Q: What does AM05 give for LuPO4 in P4/nbm (remark: doubtful: it includes the strain energy of another functional's geometry)?
A: The formation energy is -2.97 eV/atom.
Measurements on LuPO4 (I41/amd) find a formation enthalpy of -3.378 eV/atom (powder, 298.15 K, oxide-melt solution calorimetry).

Q: What does DFT-LDA give for AgAlSn in F-43m?
A: The formation energy is 0.00 eV/atom.